DFT results

[LDA] cubic PbTiO₃ (Pm3̄m, cubic), starting symmetry: Pmmm: mean atomic volume = 11.7 Å³/atom [experiment: PbTiO3 (P4mm): volume 12.67 Å³/atom (158 K, diffraction)]
[SevenNet-l3i5 (machine-learned potential)] SnSi₂C₃ (P3m1, trigonal): mean atomic volume = 12.7 Å³/atom
[SevenNet-0+D3(BJ) (machine-learned potential)] Ga3InN4 (P3m1): mean atomic volume = 12.5 Å³/atom
[LDA] Mo (Im3̄m, cubic), P = 20 GPa: mean atomic volume = 14.2 Å³/atom [experiment: Mo (Im-3m) at ambient pressure: volume 15.57 Å³/atom (diffraction)]